Computed values

According to Stillinger-Weber (force field), Zn4SSeTe2 in P3m1 (remark: without LO-TO splitting) has a highest Γ-point phonon frequency of 413 cm^-1.
At the HSE06@PBE level, GaIn2P3 in I-4m2 ((001) in-plane biaxial strain of -3%, no out-of-plane cell relaxation) shows a calculated bandgap energy of 1.92 eV.
At the PET-MAD-S 1.6 (machine-learned potential) level, SnGe in P63mc shows an energy difference ΔE with respect to the P2 phase of -253.9 meV per atom.
At the DFT (LDA) level, CuCaO2 in P4/mmm ((001) in-plane biaxial strain of +3.6%, no out-of-plane cell relaxation) shows a mean NN distance of 2.095 Å, a minimum distance from Ca to its nearest neighbors of 2.499 Å and a d_max from Ca to its first coordination shell of 2.499 Å.
According to PBE+D3(BJ), WMoS2Se2 in P3m1 (-3.6% biaxial strain in the (0001) plane, other dimensions held) has an E_strained − E_unstrained of 42.87 meV per atom and an average of the two in-plane principal stresses (tension taken as positive) of -11.02 GPa.
According to MACE-MPA-0+D3(BJ) (machine-learned potential), Zn4GeSiO8 in I-4 (+4.5% [100] uniaxial strain, lateral dimensions fixed) has an E_strained − E_unstrained of 11.60 meV per atom and a stress along the uniaxial loading direction (positive for tension) of 6.888 GPa.
According to DFT (PBE), HgMgSeTe in Pmm2 has a direction-averaged hole mass mh (harmonic mean) of 0.134 mₑ.
According to DFT (PBE), AgTi3 in Pm-3m ((001) in-plane biaxial strain of -1%) has a density of 6.112 g/cm3, a mean NN distance of 2.868 Å, a minimum distance from Ag to its nearest neighbors of 2.868 Å, a d_max from Ag to its first coordination shell of 2.902 Å and an ε⊥ (normal to the (001) plane) of 1.323 %.
At the r²SCAN+D3(BJ)-ATM level, HfSSe in P3m1 (+3% biaxial strain in the (0001) plane) (remark: without LO-TO splitting) shows a highest Γ-point phonon frequency of 287 cm^-1.
At the DFT (PBEsol) level, Co2Fe3O5 in R-3m (uniaxially strained by -1% along [0001]) (remark: doubtful) shows a D(E) averaged from about 0.2 eV below to about 0.2 eV above EF of 0.834 states/eV per atom and a spin polarisation of the electronic states near the Fermi level of -84.66 %.
At the PET-MAD-S 1.6 (machine-learned potential) level, Mo2Nb2CO3 in P3m1 shows a mean atomic volume of 10.7 Å³ per atom.
At the optB86b-vdW level, ReWS2Te2 in P3m1 shows an electronic density of states at the Fermi level N(EF) of 0.563 states/eV per atom.
According to DFT (PBEsol), Rh in Fm-3m has an elastic stiffness coefficient c44 of 212.4 GPa, a Poisson's ratio from the Hill-averaged bulk and shear moduli of 0.255, a longitudinal sound velocity vl (polycrystalline) of 6.471 km/s, a polycrystalline shear wave velocity of 3.713 km/s and a Debye temperature from elastic constants of 516.5 K. When it is measured, the C44 is 184 GPa (fcc, 300 K), the Poisson's ratio is 0.27, the longitudinal speed of sound is 6190 m/s (fcc, 293 K), the transverse speed of sound is 3465 m/s (polycrystal, 293 K) and the Debye temperature is 500 K (calorimetric, low-temperature heat capacity).
According to DFT (PBE), Cs in Im-3m has a bulk elastic modulus of 2 GPa. In the lab, it shows a bulk modulus of 2 GPa (300 K).
According to DFT (PBE), NiSi in Pmmn has a bulk elastic modulus of 170 GPa. When NiSi (Pmmn) is measured, the bulk modulus is 162 GPa (powder, 300 K, diamond anvil cell XRD to 44 GPa).
At the MACE-MPA-0 (machine-learned potential) level, V2SeS in P-6m2 (remark: not the ground state; doubtful: it relaxed to a cell whose proportions differ from the given one's by over 8%) shows a lowest zone-center optical phonon frequency (negative if imaginary) of 158.1 cm^-1.
At the GW (G0W0@PBE) level, LiCaSb in P4/nmm (+3% biaxial strain in the (001) plane) shows a calculated min. direct gap of 1.792 eV.
At the DFT (PBEsol) level, ZrO2 in P42/nmc (+2% [001] uniaxial strain, lateral dimensions fixed) (remark: without LO-TO splitting) shows a highest Γ-point phonon frequency of 634 cm^-1. Experiment gives unstrained ZrO2 (tetragonal, P42/nmc) a highest zone-centre phonon of 648 cm⁻¹ (powder, Raman spectroscopy).
At the MACE-MPA-0 (machine-learned potential) level, Rh3La4 in I-43d shows a mean atomic volume of 26.1 Å³ per atom. Experiment gives it a volume of 25.70 Å³/atom (diffraction).
At the DFT (PBE) level, AlIn3Sc2N6 in Cm ((001) in-plane biaxial strain of -2.4%) shows a me* of 0.18 mₑ.
At the DFT (LDA) level, TaNbLi2O6 in R3 shows a density of 5.978 g/cm3, a mean NN distance of 1.935 Å, a lattice constant a of 5.158 Å, a length of lattice vector c of 13.88 Å and a mean distance between the tantalum site and the 6 closest atoms of 1.990 Å.
According to rev-vdW-DF2, MoWO6 in P21/m ((001) in-plane biaxial strain of +3%) has a d_max from O to its first coordination shell of 2.166 Å and an ε⊥ (normal to the (001) plane) of -4.141 %.
At the PET-OMat-S (machine-learned potential) level, GeS in R3m ((0001) in-plane biaxial strain of +0.75%) shows an E_strained − E_unstrained of 0.703 meV per atom and an average of the two in-plane principal stresses (tension taken as positive) of 0.593 GPa.
At the DFT (r2SCAN) level, hexagonal WC in P-6m2 (remark: without LO-TO splitting) shows a highest Γ-point phonon frequency of 618 cm^-1.
At the SevenNet-l3i5 (machine-learned potential) level, NiPtSi2 in Pmn21 ((100) in-plane biaxial strain of +1.6%) shows a mean atomic volume of 13.9 Å³ per atom.
According to DFT (PBE), Sn4KP3O12 in R3c ((0001) in-plane biaxial strain of -1.2%) has a me* of 1.75 mₑ.
At the GFN1-xTB (tight binding) level, fluorite-type CoSi2 in Fm-3m ((001) in-plane biaxial strain of -1.5%) (remark: without LO-TO splitting) shows a highest Γ-point phonon frequency of 349 cm^-1.
According to optB88-vdW, Ba3AgN in P63/mmc has a mean atomic volume of 33.1 Å³ per atom.
According to DFT (PBEsol), TaVB2 in R-3m has a D(E) averaged from about 0.2 eV below to about 0.2 eV above EF of 0.252 states/eV per atom and an average band velocity magnitude at EF of 4.587 10⁵ m/s.
According to MACE-MPA-0 (machine-learned potential), Mg2Cd3Zn3O8 in P3m1 (+1.2% uniaxial strain along [0001]) has a mean atomic volume of 14.0 Å³ per atom.
At the SevenNet-0 (machine-learned potential) level, Ti2PbSrO6 in I-42m shows a lowest zone-center optical phonon frequency (negative if imaginary) of -153.8 cm^-1.
At the DFT (PBE) level, GaAl2Sb3 in P3m1 (+2.4% biaxial strain in the (10-10) plane) (remark: without LO-TO splitting) shows a highest Γ-point phonon frequency of 301 cm^-1.